Calculated properties

We ran PBEsol on AgAlAu [R3m] and found that its V/N is 16.4 Å3/atom.
When CaCdGe [P6̄2m] is calculated with PBE+D3(BJ), the V/N is 22.7 Å3/atom.
When MoN₂ [P6₃/mmc] is calculated with AM05, the V/N is 9.3 Å3/atom.
When BaO₆Ru₂Sr [P4/mmm] (-0.5% (001) biaxial strain) is calculated with MACE-MPA-0 (machine-learned potential), the V/N is 12.9 Å3/atom.
When bct Sn [I4/mmm] is calculated with PBEsol, the V/N is 26.2 Å3/atom. Experimentally, it has a volume of 29.51 Å³/atom (diffraction).
We ran PET-OMat-S (machine-learned potential) on HfN₃TiV [I4mm] and found that its V/N is 10.2 Å3/atom.
We ran rev-vdW-DF2 on ordered GeS₀.₂₅Se₀.₇₅ [Pm] and found that its V/N is 22.8 Å3/atom.
When VMoS5 [I4mm] (at 2 GPa) is calculated with PET-OMAD-S (machine-learned potential), the V/N is 28.2 Å3/atom.